{"compound": "tetragonal HfGeSi2O8", "space_group": "I-4m2", "system": "(001) biaxial strain, ε = -0.8%", "method": "PBE0@PBE", "computed Eg^dir [eV]": 3.701}
{"compound": "hexagonal tungsten molybdenum sulfide (WMoS4)", "space_group": "P-6m2", "system": "+1% strain applied along the [0001] axis", "method": "HSE06@PBE", "computed Eg^dir [eV]": 2.044, "lab value": "unstrained Mo0.5W0.5S2 (alloy, 2H, P63/mmc): smallest direct gap = 1.94 eV (80 K, reflectance spectroscopy)"}
{"compound": "monoclinic Sn4SSe3", "space_group": "Pm", "method": "rev-vdW-DF2", "computed Eg^dir [eV]": 0.763, "lab value": "Sn4SSe3 (alloy, Pnma): band gap = 0.94 eV (300 K)"}
{"compound": "trigonal PbGe2SiO8", "space_group": "P3m1", "method": "HSE06@PBE", "computed Eg^dir [eV]": 3.124}